Calculated properties

According to r²SCAN+rVV10, Sr24As28Te27 (Pm, No. 6) has a magnetic moment per atom of 0.0 μB/atom.

At the r2SCAN meta-GGA level, Ca2Li3PN4 (P2_1, No. 4) shows a shear modulus of 60 GPa and an elastic modulus (E) of 145 GPa.

According to HSE06 hybrid DFT, Pb2K2O3 (I2_13, No. 199) has a mean atomic volume of 22 Å³ per atom. When it is measured, the volume is 21.31 Å³/atom (diffraction).

According to r2SCAN meta-GGA, VGeSi (P3212) has a mean atomic volume of 13 Å³ per atom.

At the r2SCAN meta-GGA level, a neutral sulfur vacancy defect in Ac3AsS3 (R3c, No. 161) shows a vacancy-induced Δμ_tot of 0.00 μB.

According to derived from HSE06, and from the study of doping limits (r²SCAN+rVV10, against HSE06's band edges), Al4Tb3PrCa4Te16 (P1, No. 1) has a separation of the n-type and p-type Fermi-level pinning energies of -0.02 eV.

At the r2SCAN meta-GGA level, inverse spinel nickel(II) aluminate (Imma, No. 74) shows a magnetic moment per atom of 0.0 μB/atom.

According to r2SCAN meta-GGA, the AuAg4Pd4(301) surface (I4/mmm, No. 139) (slab: large) has a ΔE_H* (r2SCAN) of -0.54 eV, a ΔE_S* (r2SCAN) of -1.15 eV and a r2SCAN adsorption energy of H relative to that of S of 0.61 eV.

According to r2SCAN meta-GGA, Ga6Ge2BiAs3 (Cm, No. 8) has a shear modulus of 27 GPa and an elastic modulus (E) of 70 GPa.

According to r2SCAN meta-GGA, SnInNi3S2 (P2/m, No. 10) has a compression modulus of 84 GPa.

At the r²SCAN+U level, LiAlCr2V2O8 (Cmc21) shows a heat of formation of -2.6 eV/atom.

According to HSE06 hybrid DFT, RuMgN2 (I-42d, No. 122) has a volumetric mass density of 5.19 g/cm^3 and an E_hull (compound itself excluded from the hull) of 300 meV per atom.